DFT results

PBEsol gives fluorine substituting for oxygen (site 2 of 2) in ZnCr2SnO6 (No. 146) (1 in 24) (remark: doubtful: the moment doesn't fit the electron count, so bands are partly filled on this k-mesh) a total spin magnetic moment of the cell of 24.85 μ_B and a maximum atom-resolved spin moment of 2.649 μ_B. r2SCAN gives AgCuF6 (No. 148) a volume of 12.5 Å³ per atom. Experiment gives SnGeS3 (P21/c) a band gap of 2.23 eV. HSE06@PBE predicts that SnGeS3 (No. 14) has a calculated band gap of 2.14 eV. PBEsol gives a (100)-oriented TiMo2Ga2 surface (No. 127) (10.0 Å film) a surface energy γ of 2.79 J m-2.